DFT results

inverse perovskite Ca3SnO was studied in r²SCAN, where its lattice thermal conductivity along a at 300 K by the Boltzmann equation in r2SCAN equals 6.98 W/(m K), its lattice thermal conductivity along b at 300 K by the Boltzmann equation in r2SCAN equals 6.98 W/(m K), its lattice thermal conductivity along c at 300 K by the Boltzmann equation in r2SCAN equals 6.98 W/(m K), its free path beyond which half of the heat is carried at 300 K by the Boltzmann equation in r2SCAN equals 13.6 nm, its mean lattice thermal conductivity with one isotope of each element at 300 K by the Boltzmann equation in r2SCAN equals 7.16 W/(m K) and its share of the heat-carrying phonons' scattering that is by four-phonon collisions at 300 K by the Boltzmann equation in r2SCAN equals 10.1 %. In experiments on Ca3SnO (Pm-3m), the thermal conductivity is 1.7 W/(m K) (polycrystal, doped, 290 K, four-contact measurement). Within r2SCAN+rVV10, O8 Ti1 W2 (C2/m, no. 12) is found to have a lattice thermal conductivity along a at 300 K by the Boltzmann equation in r2SCAN of 4.08 W/(m K), a lattice thermal conductivity along b at 300 K by the Boltzmann equation in r2SCAN of 5.17 W/(m K), a lattice thermal conductivity along c at 300 K by the Boltzmann equation in r2SCAN of 2.24 W/(m K), a free path beyond which half of the heat is carried at 300 K by the Boltzmann equation in r2SCAN of 15.1 nm, a mean lattice thermal conductivity with one isotope of each element at 300 K by the Boltzmann equation in r2SCAN of 3.87 W/(m K) and a share of the heat-carrying phonons' scattering that is by four-phonon collisions at 300 K by the Boltzmann equation in r2SCAN of 13.8 %. Within r2SCAN+rVV10, Al1 S1 (P63/mmc, no. 194) is found to have a lattice thermal conductivity along a at 300 K by the Boltzmann equation in r2SCAN of 57.30 W/(m K), a lattice thermal conductivity along b at 300 K by the Boltzmann equation in r2SCAN of 57.30 W/(m K), a free path beyond which half of the heat is carried at 300 K by the Boltzmann equation in r2SCAN of 114.1 nm, a mean lattice thermal conductivity with one isotope of each element at 300 K by the Boltzmann equation in r2SCAN of 40.05 W/(m K), a share of the heat-carrying phonons' scattering that is by four-phonon collisions at 300 K by the Boltzmann equation in r2SCAN of 11.1 % and a lattice thermal conductivity in its best direction at 300 K by the Boltzmann equation in r2SCAN of 57.30 W/(m K). Lu1 O4 Ta1 (P2/c, no. 13) was studied in r²SCAN, where its lattice thermal conductivity along a at 300 K by the Boltzmann equation in r2SCAN equals 5.50 W/(m K), its lattice thermal conductivity along b at 300 K by the Boltzmann equation in r2SCAN equals 2.97 W/(m K), its lattice thermal conductivity along c at 300 K by the Boltzmann equation in r2SCAN equals 5.75 W/(m K), its free path beyond which half of the heat is carried at 300 K by the Boltzmann equation in r2SCAN equals 11.9 nm, its mean lattice thermal conductivity with one isotope of each element at 300 K by the Boltzmann equation in r2SCAN equals 4.77 W/(m K) and its share of the heat-carrying phonons' scattering that is by four-phonon collisions at 300 K by the Boltzmann equation in r2SCAN equals 7.8 %. Within r²SCAN, O10 Sr1 Ta4 (P1, no. 1) is found to have a lattice thermal conductivity along a at 300 K by the Boltzmann equation in r2SCAN of 5.62 W/(m K), a lattice thermal conductivity along b at 300 K by the Boltzmann equation in r2SCAN of 5.12 W/(m K), a lattice thermal conductivity along c at 300 K by the Boltzmann equation in r2SCAN of 4.04 W/(m K), a free path beyond which half of the heat is carried at 300 K by the Boltzmann equation in r2SCAN of 49.1 nm, a mean lattice thermal conductivity with one isotope of each element at 300 K by the Boltzmann equation in r2SCAN of 5.04 W/(m K) and a share of the heat-carrying phonons' scattering that is by four-phonon collisions at 300 K by the Boltzmann equation in r2SCAN of 3.0 %. Within r²SCAN, Ge1 Hg2 S4 (I-42m, no. 121) is found to have a lattice thermal conductivity along a at 300 K by the Boltzmann equation in r2SCAN of 0.60 W/(m K), a lattice thermal conductivity along b at 300 K by the Boltzmann equation in r2SCAN of 0.60 W/(m K), a lattice thermal conductivity along c at 300 K by the Boltzmann equation in r2SCAN of 0.67 W/(m K), a free path beyond which half of the heat is carried at 300 K by the Boltzmann equation in r2SCAN of 23.2 nm, a mean lattice thermal conductivity with one isotope of each element at 300 K by the Boltzmann equation in r2SCAN of 0.63 W/(m K) and a share of the heat-carrying phonons' scattering that is by four-phonon collisions at 300 K by the Boltzmann equation in r2SCAN of 35.7 %. Li2ZnSnSe4 (I-42m) was studied in r2SCAN+rVV10, where its lattice thermal conductivity along a at 300 K by the Boltzmann equation in r2SCAN equals 11.74 W/(m K), its lattice thermal conductivity along b at 300 K by the Boltzmann equation in r2SCAN equals 11.74 W/(m K), its lattice thermal conductivity along c at 300 K by the Boltzmann equation in r2SCAN equals 5.88 W/(m K), its free path beyond which half of the heat is carried at 300 K by the Boltzmann equation in r2SCAN equals 67.7 nm, its mean lattice thermal conductivity with one isotope of each element at 300 K by the Boltzmann equation in r2SCAN equals 10.27 W/(m K) and its share of the heat-carrying phonons' scattering that is by four-phonon collisions at 300 K by the Boltzmann equation in r2SCAN equals 19.1 %. Within r²SCAN, Al2S3 (R-3c) is found to have a lattice thermal conductivity along a at 300 K by the Boltzmann equation in r2SCAN of 9.38 W/(m K), a lattice thermal conductivity along b at 300 K by the Boltzmann equation in r2SCAN of 9.38 W/(m K), a lattice thermal conductivity along c at 300 K by the Boltzmann equation in r2SCAN of 12.80 W/(m K), a free path beyond which half of the heat is carried at 300 K by the Boltzmann equation in r2SCAN of 23.0 nm, a mean lattice thermal conductivity with one isotope of each element at 300 K by the Boltzmann equation in r2SCAN of 10.60 W/(m K) and a share of the heat-carrying phonons' scattering that is by four-phonon collisions at 300 K by the Boltzmann equation in r2SCAN of 5.3 %. Ba1 Ca2 Sb2 (P-3m1, no. 164) was studied in r2SCAN+rVV10, where its lattice thermal conductivity along a at 300 K by the Boltzmann equation in r2SCAN equals 3.27 W/(m K), its lattice thermal conductivity along b at 300 K by the Boltzmann equation in r2SCAN equals 3.27 W/(m K), its lattice thermal conductivity along c at 300 K by the Boltzmann equation in r2SCAN equals 3.63 W/(m K), its free path beyond which half of the heat is carried at 300 K by the Boltzmann equation in r2SCAN equals 33.9 nm, its mean lattice thermal conductivity with one isotope of each element at 300 K by the Boltzmann equation in r2SCAN equals 3.42 W/(m K) and its share of the heat-carrying phonons' scattering that is by four-phonon collisions at 300 K by the Boltzmann equation in r2SCAN equals 9.9 %. orthorhombic La2TiO5 was studied in r²SCAN, where its lattice thermal conductivity along a at 300 K by the Boltzmann equation in r2SCAN equals 2.08 W/(m K), its lattice thermal conductivity along b at 300 K by the Boltzmann equation in r2SCAN equals 4.35 W/(m K), its lattice thermal conductivity along c at 300 K by the Boltzmann equation in r2SCAN equals 1.91 W/(m K), its free path beyond which half of the heat is carried at 300 K by the Boltzmann equation in r2SCAN equals 14.6 nm, its mean lattice thermal conductivity with one isotope of each element at 300 K by the Boltzmann equation in r2SCAN equals 2.78 W/(m K) and its share of the heat-carrying phonons' scattering that is by four-phonon collisions at 300 K by the Boltzmann equation in r2SCAN equals 14.7 %. Within r²SCAN, Ca2 Mg1 N6 Na4 Si2 (C2/m, no. 12) is found to have a lattice thermal conductivity along a at 300 K by the Boltzmann equation in r2SCAN of 6.09 W/(m K), a lattice thermal conductivity along b at 300 K by the Boltzmann equation in r2SCAN of 4.03 W/(m K), a lattice thermal conductivity along c at 300 K by the Boltzmann equation in r2SCAN of 5.80 W/(m K), a free path beyond which half of the heat is carried at 300 K by the Boltzmann equation in r2SCAN of 14.3 nm, a mean lattice thermal conductivity with one isotope of each element at 300 K by the Boltzmann equation in r2SCAN of 5.61 W/(m K) and a share of the heat-carrying phonons' scattering that is by four-phonon collisions at 300 K by the Boltzmann equation in r2SCAN of 7.0 %. Within r²SCAN, Al1 K3 Te3 (P21/c, no. 14) is found to have a lattice thermal conductivity along a at 300 K by the Boltzmann equation in r2SCAN of 0.42 W/(m K), a lattice thermal conductivity along b at 300 K by the Boltzmann equation in r2SCAN of 0.36 W/(m K), a lattice thermal conductivity along c at 300 K by the Boltzmann equation in r2SCAN of 0.35 W/(m K), a free path beyond which half of the heat is carried at 300 K by the Boltzmann equation in r2SCAN of 14.6 nm, a mean lattice thermal conductivity with one isotope of each element at 300 K by the Boltzmann equation in r2SCAN of 0.38 W/(m K) and a share of the heat-carrying phonons' scattering that is by four-phonon collisions at 300 K by the Boltzmann equation in r2SCAN of 10.5 %. Gd3 In1 O6 (R-3, no. 148) was studied in r²SCAN (remark: without scattering by spins), where its lattice thermal conductivity along a at 300 K by the Boltzmann equation in r2SCAN equals 11.17 W/(m K), its lattice thermal conductivity along b at 300 K by the Boltzmann equation in r2SCAN equals 11.17 W/(m K), its lattice thermal conductivity along c at 300 K by the Boltzmann equation in r2SCAN equals 9.70 W/(m K), its mean lattice thermal conductivity with one isotope of each element at 300 K by the Boltzmann equation in r2SCAN equals 10.74 W/(m K) and its lattice thermal conductivity in its best direction at 300 K by the Boltzmann equation in r2SCAN equals 11.17 W/(m K). Within r²SCAN, Sr1 Te2 (I4/mcm, no. 140) is found to have a lattice thermal conductivity along a at 300 K by the Boltzmann equation in r2SCAN of 1.78 W/(m K), a lattice thermal conductivity along b at 300 K by the Boltzmann equation in r2SCAN of 1.78 W/(m K), a lattice thermal conductivity along c at 300 K by the Boltzmann equation in r2SCAN of 1.49 W/(m K), a free path beyond which half of the heat is carried at 300 K by the Boltzmann equation in r2SCAN of 12.1 nm, a mean lattice thermal conductivity with one isotope of each element at 300 K by the Boltzmann equation in r2SCAN of 1.70 W/(m K) and a share of the heat-carrying phonons' scattering that is by four-phonon collisions at 300 K by the Boltzmann equation in r2SCAN of 8.4 %. Within r²SCAN, Cd2 Cu1 Ga1 Te4 (I-42m, no. 121) is found to have a lattice thermal conductivity along a at 300 K by the Boltzmann equation in r2SCAN of 4.46 W/(m K), a lattice thermal conductivity along b at 300 K by the Boltzmann equation in r2SCAN of 4.46 W/(m K), a lattice thermal conductivity along c at 300 K by the Boltzmann equation in r2SCAN of 4.10 W/(m K), a free path beyond which half of the heat is carried at 300 K by the Boltzmann equation in r2SCAN of 98.0 nm, a mean lattice thermal conductivity with one isotope of each element at 300 K by the Boltzmann equation in r2SCAN of 4.40 W/(m K) and a share of the heat-carrying phonons' scattering that is by four-phonon collisions at 300 K by the Boltzmann equation in r2SCAN of 16.9 %. Within r²SCAN, Ca2 Ge1 O4 (Pnma, no. 62) is found to have a lattice thermal conductivity along a at 300 K by the Boltzmann equation in r2SCAN of 5.14 W/(m K), a lattice thermal conductivity along b at 300 K by the Boltzmann equation in r2SCAN of 7.97 W/(m K), a lattice thermal conductivity along c at 300 K by the Boltzmann equation in r2SCAN of 8.07 W/(m K), a free path beyond which half of the heat is carried at 300 K by the Boltzmann equation in r2SCAN of 48.4 nm, a mean lattice thermal conductivity with one isotope of each element at 300 K by the Boltzmann equation in r2SCAN of 7.18 W/(m K) and a share of the heat-carrying phonons' scattering that is by four-phonon collisions at 300 K by the Boltzmann equation in r2SCAN of 3.0 %. In the lab, Ca2 Ge1 O4 (cunyite, Pnma) shows a thermal conductivity of 0.03 W/(cm K), or 3 W/(m K) (298 K, Cr4+-doped laser crystal). Si1 Te1 Y2 (R-3m, no. 166) was studied in r²SCAN (remark: without scattering by electrons; metallic, and in good metals electrons carry most of the heat; the lattice part leaves out scattering by electrons, so may be too high), where its lattice thermal conductivity along a at 300 K by the Boltzmann equation in r2SCAN equals 12.70 W/(m K), its lattice thermal conductivity along b at 300 K by the Boltzmann equation in r2SCAN equals 12.70 W/(m K), its lattice thermal conductivity along c at 300 K by the Boltzmann equation in r2SCAN equals 13.55 W/(m K), its mean lattice thermal conductivity with one isotope of each element at 300 K by the Boltzmann equation in r2SCAN equals 13.74 W/(m K) and its lattice thermal conductivity in its best direction at 300 K by the Boltzmann equation in r2SCAN equals 13.55 W/(m K). Ca6 O8 Pb1 (Fm-3m, no. 225) was studied in r²SCAN, where its lattice thermal conductivity along a at 300 K by the Boltzmann equation in r2SCAN equals 7.67 W/(m K), its lattice thermal conductivity along b at 300 K by the Boltzmann equation in r2SCAN equals 7.67 W/(m K), its lattice thermal conductivity along c at 300 K by the Boltzmann equation in r2SCAN equals 7.67 W/(m K), its free path beyond which half of the heat is carried at 300 K by the Boltzmann equation in r2SCAN equals 61.3 nm, its mean lattice thermal conductivity with one isotope of each element at 300 K by the Boltzmann equation in r2SCAN equals 7.73 W/(m K) and its share of the heat-carrying phonons' scattering that is by four-phonon collisions at 300 K by the Boltzmann equation in r2SCAN equals 4.6 %. As1 P3 Sn2 Zn2 (C2, no. 5) was studied in r²SCAN, where its lattice thermal conductivity along a at 300 K by the Boltzmann equation in r2SCAN equals 26.11 W/(m K), its lattice thermal conductivity along b at 300 K by the Boltzmann equation in r2SCAN equals 24.42 W/(m K), its lattice thermal conductivity along c at 300 K by the Boltzmann equation in r2SCAN equals 25.64 W/(m K), its free path beyond which half of the heat is carried at 300 K by the Boltzmann equation in r2SCAN equals 508.7 nm, its mean lattice thermal conductivity with one isotope of each element at 300 K by the Boltzmann equation in r2SCAN equals 27.15 W/(m K) and its share of the heat-carrying phonons' scattering that is by four-phonon collisions at 300 K by the Boltzmann equation in r2SCAN equals 9.8 %. Experimentally, ZnSnP1.5As0.5 (alloy, I-42d) has a thermal conductivity of 2.2 W/(m K) (300 K, flash thermal diffusivity). BeSiSb2 (I-42d) was studied in r²SCAN, where its lattice thermal conductivity along a at 300 K by the Boltzmann equation in r2SCAN equals 82.36 W/(m K), its lattice thermal conductivity along b at 300 K by the Boltzmann equation in r2SCAN equals 82.36 W/(m K), its lattice thermal conductivity along c at 300 K by the Boltzmann equation in r2SCAN equals 76.99 W/(m K), its free path beyond which half of the heat is carried at 300 K by the Boltzmann equation in r2SCAN equals 310.1 nm, its mean lattice thermal conductivity with one isotope of each element at 300 K by the Boltzmann equation in r2SCAN equals 90.50 W/(m K) and its share of the heat-carrying phonons' scattering that is by four-phonon collisions in r2SCAN at 300 K equals 18.22 %. Within r²SCAN, Ca1 F6 Ge1 (R-3, no. 148) is found to have a lattice thermal conductivity along a at 300 K by the Boltzmann equation in r2SCAN of 1.58 W/(m K), a lattice thermal conductivity along b at 300 K by the Boltzmann equation in r2SCAN of 1.58 W/(m K), a lattice thermal conductivity along c at 300 K by the Boltzmann equation in r2SCAN of 2.01 W/(m K), a free path beyond which half of the heat is carried at 300 K by the Boltzmann equation in r2SCAN of 5.6 nm, a mean lattice thermal conductivity with one isotope of each element at 300 K by the Boltzmann equation in r2SCAN of 1.72 W/(m K) and a share of the heat-carrying phonons' scattering that is by four-phonon collisions at 300 K by the Boltzmann equation in r2SCAN of 34.6 %. Within r2SCAN+rVV10, AgInSnSe4 (I-4) is found to have a lattice thermal conductivity along a at 300 K by the Boltzmann equation in r2SCAN of 1.59 W/(m K), a lattice thermal conductivity along b at 300 K by the Boltzmann equation in r2SCAN of 1.59 W/(m K), a lattice thermal conductivity along c at 300 K by the Boltzmann equation in r2SCAN of 2.16 W/(m K), a free path beyond which half of the heat is carried at 300 K by the Boltzmann equation in r2SCAN of 56.5 nm, a mean lattice thermal conductivity with one isotope of each element at 300 K by the Boltzmann equation in r2SCAN of 1.79 W/(m K) and a share of the heat-carrying phonons' scattering that is by four-phonon collisions at 300 K by the Boltzmann equation in r2SCAN of 22.8 %. When AgInSnSe4 (alloy, I-42d) is measured, the thermal conductivity is 0.47 W/(m K) (295 K). Within r²SCAN, CF-type CaAl2O4 is found to have a lattice thermal conductivity along a at 300 K by the Boltzmann equation in r2SCAN of 10.60 W/(m K), a lattice thermal conductivity along b at 300 K by the Boltzmann equation in r2SCAN of 22.20 W/(m K), a lattice thermal conductivity along c at 300 K by the Boltzmann equation in r2SCAN of 9.71 W/(m K), a free path beyond which half of the heat is carried at 300 K by the Boltzmann equation in r2SCAN of 19.9 nm, a mean lattice thermal conductivity with one isotope of each element at 300 K by the Boltzmann equation in r2SCAN of 14.34 W/(m K) and a share of the heat-carrying phonons' scattering that is by four-phonon collisions at 300 K by the Boltzmann equation in r2SCAN of 3.4 %. Within r²SCAN, BaSb2O6 (P-31m) is found to have a lattice thermal conductivity along a at 300 K by the Boltzmann equation in r2SCAN of 10.53 W/(m K), a lattice thermal conductivity along b at 300 K by the Boltzmann equation in r2SCAN of 10.53 W/(m K), a lattice thermal conductivity along c at 300 K by the Boltzmann equation in r2SCAN of 4.03 W/(m K), a free path beyond which half of the heat is carried at 300 K by the Boltzmann equation in r2SCAN of 24.7 nm, a mean lattice thermal conductivity with one isotope of each element at 300 K by the Boltzmann equation in r2SCAN of 8.43 W/(m K) and a share of the heat-carrying phonons' scattering that is by four-phonon collisions at 300 K by the Boltzmann equation in r2SCAN of 6.7 %. Ru1 Sn1 (P213, no. 198) was studied in r²SCAN, where its lattice thermal conductivity along a at 300 K by the Boltzmann equation in r2SCAN equals 5.02 W/(m K), its lattice thermal conductivity along b at 300 K by the Boltzmann equation in r2SCAN equals 5.02 W/(m K), its lattice thermal conductivity along c at 300 K by the Boltzmann equation in r2SCAN equals 5.02 W/(m K), its free path beyond which half of the heat is carried at 300 K by the Boltzmann equation in r2SCAN equals 20.5 nm, its mean lattice thermal conductivity with one isotope of each element at 300 K by the Boltzmann equation in r2SCAN equals 5.16 W/(m K) and its share of the heat-carrying phonons' scattering that is by four-phonon collisions at 300 K by the Boltzmann equation in r2SCAN equals 5.1 %. Within r2SCAN+rVV10, ordered CdSe0.25S0.75 (Pmn21, no. 31) is found to have a lattice thermal conductivity along a at 300 K by the Boltzmann equation in r2SCAN of 5.96 W/(m K), a lattice thermal conductivity along b at 300 K by the Boltzmann equation in r2SCAN of 5.62 W/(m K), a lattice thermal conductivity along c at 300 K by the Boltzmann equation in r2SCAN of 5.97 W/(m K), a free path beyond which half of the heat is carried at 300 K by the Boltzmann equation in r2SCAN of 139.5 nm, a mean lattice thermal conductivity with one isotope of each element at 300 K by the Boltzmann equation in r2SCAN of 5.96 W/(m K) and a share of the heat-carrying phonons' scattering that is by four-phonon collisions at 300 K by the Boltzmann equation in r2SCAN of 35.5 %. Within r²SCAN, Eu1 Li2 Si1 Te4 (I-42m, no. 121) (remark: without scattering by spins) is found to have a lattice thermal conductivity along a at 300 K by the Boltzmann equation in r2SCAN of 1.21 W/(m K), a lattice thermal conductivity along b at 300 K by the Boltzmann equation in r2SCAN of 1.21 W/(m K), a lattice thermal conductivity along c at 300 K by the Boltzmann equation in r2SCAN of 1.00 W/(m K), a mean lattice thermal conductivity with one isotope of each element at 300 K by the Boltzmann equation in r2SCAN of 1.17 W/(m K) and a lattice thermal conductivity in its best direction at 300 K by the Boltzmann equation in r2SCAN of 1.21 W/(m K).